Benchmark for Na3Mg(CO3)2Cl (Fd-3)

Volume
- calculated, r²SCAN: 13.19 Å³/atom
- expt.: 13.39 Å³/atom (diffraction)

Density
- calculated, r²SCAN: 2.41 g/cm³
- expt.: 2.38 g/cm³ (northupite, single crystal, natural crystals, suspension)